Computed values

Pd6SnSb (space group No. 123), nitrogen in an interstitial position (N_i) by DFT (r2SCAN) -> binding energy (BE) of one additional N atom -3.05 eV, relaxation volume of one N interstitial 14.4 Å³, change in total magnetization of the cell upon insertion of one N atom 0.00 Bohr magnetons
TiGeO4 (space group No. 113), (1 0 1) slab by r2SCAN+rVV10 -> E_surf 1.3 J/m²
Co3GaGe2 (space group P6/mmm) by DFT (r2SCAN) -> mean atomic volume 14 Å³ per atom
K2SrNb2O7 (space group No. 139) by r2SCAN+rVV10 -> net spin moment 0.0 Bohr magnetons per atom
SrAl2Ge2 (space group No. 164) by DFT (r2SCAN) -> shear elastic modulus 44 GPa, Young's modulus E 107 GPa
Hf5Co2Te2 (space group Cmcm) by r2SCAN+rVV10 -> ρ 11.72 g/cm^3, energy relative to the most stable decomposition products 38 meV/atom, cohesive energy per atom 5.92 eV atom⁻¹, electronic density of states at the Fermi level N(EF) 0.55 per eV per atom
ScTe5 (space group No. 63), (0 1 0) slab by r2SCAN+rVV10 -> E_surf 0.1 J/m²
Ag24RuSb7O32 (space group No. 1) by DFT (r2SCAN) -> bulk modulus B0 95 GPa
MnCoP (space group No. 62), (1 0 0) slab by DFT (r2SCAN) -> E_surf 2.0 J/m²
Bi8CoIn7O24 (space group No. 1), nonmagnetic calculation by r2SCANh -> ρ 8.76 g/cm^3
orthorhombic ZnGeN2 (space group No. 33), against: GaN by G0W0 from r2SCAN -> calculated G₀W₀ quasiparticle band gap 3.50 eV [experiment: band gap = 3.2 eV (powder, diffuse reflectance at room temperature)]
Fe5Ge (space group No. 164), magnesium in an interstitial position (Mg_i) by DFT (r2SCAN) -> insertion voltage V_ins (one Mg atom added) -2.35 V, relaxation volume of one Mg interstitial 27.6 Å³, change in total magnetization of the cell upon insertion of one Mg atom -0.29 Bohr magnetons
YCu2O4 (space group No. 15), neutral oxygen monovacancy (VO), O-rich regime by DFT (r2SCAN) -> defect formation energy 2.6 eV
triclinic BiTaO4, sodium in an interstitial position (Na_i) by a hydrogen-like model (on r2SCAN's band mass) (remark: a hydrogen-like estimate) -> depth of the donor charge transition level from the CBM 0.01 eV, trap depth of the deepest defect level, relative to the nearest band edge 0.01 eV
BaSiN2 (space group No. 64), (0 0 1) slab by band alignment in G0W0 (on r2SCAN's bands) -> quasiparticle ionisation energy (IE) from G_0W_0 4.58 eV, EA (G0W0) -0.04 eV
CoP3 skutterudite by r2SCAN+rVV10 -> ρ 4.46 g/cm^3, cohesive energy per atom 4.43 eV atom⁻¹, electronic density of states at the Fermi level N(EF) 0.014 per eV per atom [experiment: density = 4.41 g/cm³ (skutterudite, 298 K, X-ray density)]
HfCr2 (space group Fd-3m) by DFT (r2SCAN) -> net spin moment 0.0 Bohr magnetons per atom
Hf2Sb3Te (space group No. 8), (0 1 0) slab by the study of a molecule's splitting in DFT (r2SCAN, on a path from the gas that only a learned potential relaxed) (remark: on (010)) -> dissociative adsorption barrier of gas-phase CO2 (r2SCAN) 0.00 eV
Au9Si2O8(NO3) (space group P1) by TASK -> calculated direct–fundamental bandgap difference (TASK) 0.05 eV
BaGaN (space group C2/m), (11-2) surface by DFT (r2SCAN) -> electron work function 2.4 eV
Al72PoO71N24 (space group No. 8) by DFT (r2SCAN) -> E_f -2.7 eV atom⁻¹
Zn2SeS (space group No. 115) by DFT (r2SCAN) -> calculated lowest direct bandgap 2.16 eV
NdHfSbO6 (space group No. 149) by DFT (r2SCAN) -> bulk modulus B0 147 GPa
CdIn4As4Se (space group No. 160) by HSE06 with spin-orbit coupling -> Eg,dir − Eg (HSE06+SOC) 0.00 eV, HSE06 energy gap without minus with spin-orbit interaction 0.13 eV
Ti6C5 (space group No. 12) by DFT (LDA) -> E_f -0.9 eV atom⁻¹
V20RuSi4C7 (space group Cmm2) by DFT (r2SCAN) -> E_f -0.5 eV atom⁻¹
monoclinic tridymite (SiO2) (space group Cc), interstitial F by DFT (r2SCAN) (remark: with the framework broken) -> binding energy (BE) of one additional F atom -0.02 eV
Ni5Si2 (space group No. 123) by DFT (r2SCAN) -> mean atomic volume 11 Å³ per atom
Nb2In (space group No. 139) by DFT (r2SCAN) -> E_f -0.1 eV atom⁻¹
NaTlTi4(PO4)6 (space group No. 148) by hybrid DFT (HSE06) -> E_f -2.6 eV atom⁻¹
Cu15Si4 (space group No. 220), (1 1 1) slab by DFT (r2SCAN) -> non-dissociative CO2 adsorption energy with the r2SCAN functional -0.20 eV
CNSF5 (space group No. 62) by r2SCAN+rVV10 -> ρ 2.40 g/cm^3, energy relative to the most stable decomposition products 445 meV/atom, cohesive energy per atom 3.62 eV atom⁻¹